Computed values

GaAl₂P₃ (gallium aluminum phosphide) [Cmc2₁], Cmc21 order with 56% unlike pairs; GFN1-xTB (tight binding); cell volume per atom 22 Å³ per atom
rock-salt VN [Fm-3m]; PET-OMAD-S (machine-learned potential); cell volume per atom 8 Å³ per atom; vs expt.: volume 8.77 Å³/atom (diffraction)
pyrochlore Y₂Hf₂O₇ [Fd-3m], at 16 GPa; SevenNet-0 (machine-learned potential); cell volume per atom 12 Å³ per atom
Ga₄Al₂N₃P₃ [P3m1], +2% biaxial strain in the (0001) plane; CHGNet 0.3.0 (machine-learned potential); cell volume per atom 16 Å³ per atom
cubic double perovskite Sr₂CrReO₆, -1% biaxial strain in the (001) plane; MACE-MPA-0 (machine-learned potential); cell volume per atom 12 Å³ per atom
Sc₂Mn₁₂GaGe₁₁ (scandium manganese gallium germanide) [P-6m2]; PBE; cell volume per atom 14 Å³ per atom
AgLiClBr [P3m1]; PET-OMAD-S (machine-learned potential); cell volume per atom 25 Å³ per atom
MgZnO2 [Cm]; LDA; cell volume per atom 11 Å³ per atom
Pt3PdGeSi3 [Pm], -1.5% biaxial strain in the (010) plane; PBE; cell volume per atom 15 Å³ per atom
MgZnTe2 [R3m], -0.5% uniaxial strain along [11-20]; MACE-MPA-0 (machine-learned potential); cell volume per atom 32 Å³ per atom
Pt₂In₃ intermetallic [P-3m1]; PET-OMat-S (machine-learned potential); cell volume per atom 21 Å³ per atom
CaTlFeF₆ (calcium thallium iron fluoride) [P-31c]; PBE+U; cell volume per atom 16 Å³ per atom
LaBO3 [Pnma]; PBEsol; cell volume per atom 12 Å³ per atom; vs expt.: volume 12.52 Å³/atom (diffraction)
ordered ZnTe₀.₇₅S₀.₂₅ [Cm], P1 order with 46% unlike pairs; PW91; cell volume per atom 28 Å³ per atom
HfSeTe [P2₁/m]; PBE+D3(BJ); cell volume per atom 27 Å³ per atom
ordered AlSe₀.₅S₀.₅ [P-6m2]; PET-OMAD-S+D3(BJ) (machine-learned potential); cell volume per atom 22 Å³ per atom
wurtzite AlP [P63mc]; r2SCAN+D3(BJ); cell volume per atom 20 Å³ per atom
Co₂PF [R-3m]; PBEsol; cell volume per atom 10 Å³ per atom
WNb₂VO₈ (tungsten niobium vanadium oxide) [Pm]; PBEsol; cell volume per atom 11 Å³ per atom
GaB5N3P3 [P3m1], at 4.5 GPa; rev-vdW-DF2; cell volume per atom 10 Å³ per atom
Mg₃GeO₄ [Cmmm]; r2SCAN; cell volume per atom 10 Å³ per atom
willemite-II Si₃N₄ [I-43d], at 10 GPa; PBE; cell volume per atom 9 Å³ per atom; vs expt.: Si3N4 (P63/m) at ambient pressure: volume 10.42 Å³/atom (diffraction)
NaLiFe₂F₇ (sodium lithium iron fluoride) [Imma]; PBE+U; cell volume per atom 13 Å³ per atom
Pb₃Ru₂S₇ (lead ruthenium sulfide) [C2/m], at 1 GPa; r2SCAN; cell volume per atom 21 Å³ per atom
CaGa2P2 [P63/mmc]; WC; cell volume per atom 21 Å³ per atom
LiNbO₃ (lithium niobium oxide) [C2/m], at 12 GPa; MACE-MPA-0 (machine-learned potential); cell volume per atom 11 Å³ per atom; vs expt.: LiNbO3 (R3c) at ambient pressure: volume 10.62 Å³/atom (diffraction)
Cr₃Ge (chromium germanide) [Cmmm]; PBEsol; cell volume per atom 12 Å³ per atom
TaMo intermetallic [R-3m]; r2SCAN; cell volume per atom 17 Å³ per atom
TaMoN2 [P-6m2]; CHGNet 0.3.0 (machine-learned potential); cell volume per atom 11 Å³ per atom
Al3As2Bi [P3m1]; LDA; cell volume per atom 25 Å³ per atom
Ti₄AlN₅ (titanium aluminum nitride) [R-3m]; PBEsol; cell volume per atom 9 Å³ per atom
Mn₂NiAg intermetallic [P4/mmm]; PET-OMat-S (machine-learned potential); cell volume per atom 14 Å³ per atom